{"compound": "Rb3CdF6", "space_group": "P21/c", "method": "r2SCAN meta-GGA", "worst-axis ρ_0λ [×10⁻¹⁶ Ω m²]": 57.9, "spin polarization of the current [%]": -100}
{"compound": "RbNaSrBr4", "space_group": "P21/m", "method": "r2SCAN+rVV10", "electron DOS mass m_de [m_0]": 0.39, "effective conduction band density of states (300 K) [cm⁻³]": 6.1e+18, "energy of the next conduction band above the lowest one [eV]": 1.23, "effective mass (holes) [m_0]": 1.9, "DOS effective mass m*_DOS (holes) [m_0]": 3.8, "effective density of states at the valence band edge at 300 K [cm⁻³]": 1.8e+20}
{"compound": "C6H14ClNO3Zn", "space_group": "P-1", "method": "r2SCAN+rVV10", "mean atomic volume [A^3/atom]": 8.6, "measured": "volume = 8.90 Å³/atom (150 K, diffraction)"}
{"compound": "La6NiGe2S14", "space_group": "P3", "method": "r2SCAN meta-GGA", "electron DOS mass m_de [m_0]": 4.8, "effective conduction band density of states (300 K) [cm⁻³]": 2.7e+20, "energy difference from the first conduction band to the next with the same spin [eV]": 0.00, "energy separation to the opposite-spin conduction band minimum [eV]": 0.53, "effective mass (holes) [m_0]": 3.7, "DOS effective mass m*_DOS (holes) [m_0]": 3.7}
{"compound": "Ag4ScF7", "space_group": "C2/m", "method": "r2SCAN meta-GGA", "m_e* [m_0]": 0.59}
{"compound": "SmPd2As2", "space_group": "I4/mmm", "method": "r2SCAN meta-GGA", "ε_2^inter(3 eV)": 12, "ε_2^inter(5 eV)": 7.3}
{"compound": "Au(BF4)F", "space_group": "P4/n", "method": "HSE06 hybrid DFT", "computed smallest direct gap [eV]": 2.66, "computed electronic band gap E_g with SOC included [eV]": 2.42}
{"compound": "SrRhSi2", "space_group": "Cmcm", "method": "r2SCAN meta-GGA", "real part of the dielectric constant at a wavelength of 633 nm": -3.2, "imaginary permittivity ε″ at 633 nm": 9.1}
{"compound": "Ba2Fe2N3", "space_group": "Cmce", "method": "r2SCAN meta-GGA", "Ba 5p orbital occupancy per atom": 6.0, "band center ε_5p − E_F of occupied Ba states [eV]": -13.26, "Fe 3d orbital occupancy per atom": 6.3, "band center ε_3d − E_F of occupied Fe states [eV]": -3.12, "N 2p orbital occupancy per atom": 4.4, "band center ε_2p − E_F of occupied N states [eV]": -3.66}
{"compound": "Fe3Sb(PO4)4", "space_group": "Pm", "method": "r2SCAN+U", "mean atomic volume [A^3/atom]": 12.1}
{"compound": "KNbV2O8", "space_group": "Pnma", "method": "r2SCAN meta-GGA", "electric field gradient V_zz at K [×10²¹ V/m²]": 1.12, "asymmetry parameter of the electric field gradient at K": 0.74, "K quadrupolar coupling constant C_Q (absolute value) [MHz]": 1.64, "frequency of the uppermost K NQR line [MHz]": 0.891, "electric field gradient V_zz at Nb [×10²¹ V/m²]": -1.95, "asymmetry parameter of the electric field gradient at Nb": 0.66}
{"compound": "BaMg3In9", "space_group": "C2/m", "method": "r2SCAN meta-GGA", "intensity reflection coefficient at 450 nm [%]": 81, "intensity reflection coefficient at 550 nm [%]": 79, "intensity reflection coefficient at 633 nm [%]": 77, "intensity reflection coefficient at 650 nm [%]": 77}